Calculated properties

Compound	Space group	System	experiment	Functional	Remark	Result
ordered In$_{0.5}$Al$_{0.5}$As$_{0.5}$Sb$_{0.5}$	Pmm2	biaxially strained by +1% in the (001) plane	-	GGA-PBE	-	lowest zone-center optical phonon frequency (negative if imaginary) 58.64 cm^-1
cubic GaN	-	-	band gap 3.28 eV (zincblende, 0 K)	AM05	-	theoretical band gap E$_g$ 1.7 eV
CuAgAl$_2$	P-6m2	-	-	GGA-PBEsol	-	lowest zone-center optical phonon frequency (negative if imaginary) 63.63 cm^-1
geikielite (TiMgO$_3$)	R-3	-	static permittivity 17 (ceramic, at 1 MHz)	GGA-PBEsol	-	static k value 19
TiSiC$_2$	R3m	biaxially strained by +2% in the (0001) plane	-	r²SCAN	-	cell volume per atom 12 A^3/atom
FeCu$_5$Se$_6$	P3m1	under biaxial strain of +3% in the (0001) plane, other dimensions fixed	-	GGA-PBEsol	-	N(E) within ~0.4 eV of E$_F$ 0.628 states/eV per atom; DOS spin polarization near E$_F$ -32.83 %; highest spin magnetic moment among all atomic sites 2.625 μ_B; direction-averaged in-plane stress σ$_{ip}$ (positive for tension) 3.778 GPa
BiSb$_3$Se$_3$Te$_3$	R3m	-	-	PBE+D3(BJ)	-	cell volume per atom 29 A^3/atom
ScTaO4	P-4m2	-	-	SevenNet-l3i5 (machine-learned potential)	-	cell volume per atom 11 A^3/atom
β-WP$_2$	-	biaxially strained by -1.2% in the (001) plane	unstrained WP2 (Cmc21): band gap 0 eV (a metal, no gap)	GGA-PBE	-	theoretical band gap E$_g$ 0.0 eV
NiCo$_2$Mn	Pmma	+1% uniaxial strain parallel to [010]	-	GGA-PBE	-	N(E) within ~0.2 eV of E$_F$ 1.593 states/eV per atom; DOS spin polarization near E$_F$ 4.46 %; highest spin magnetic moment among all atomic sites 2.546 μ_B; strain energy 0.362 meV atom⁻¹; uniaxial normal stress (compression negative) 1.425 GPa
Ni$_6$VNb	C2/m	-2% uniaxial strain parallel to [001]	-	vdW-DF-C09	-	cell volume per atom 11 A^3/atom
Fe2CoPd	Pmmm	-	-	RPBE	-	magnetic moment per atom 1.9 Bohr magnetons per atom
MnPtNi6	P4/mmm	-	-	LAK	doubtful: it includes the strain energy of another functional's geometry	formation energy -0.1 eV per atom
ordered Mg$_{0.5}$Cd$_{0.5}$CuO$_2$	P4mm	at a pressure of 5 GPa	-	r2SCAN+rVV10	-	volume change -9.761 %
rock-salt CuO	-	-	CuO (monoclinic tenorite, C2/c): highest zone-centre phonon 633.5 cm⁻¹ (powder, in situ Raman)	GGA-PBE	without LO-TO splitting	top zone-centre optical mode 348 cm^-1
RuIr3Si8	Cmmm	-	-	GGA-PBEsol	-	cell volume per atom 15 A^3/atom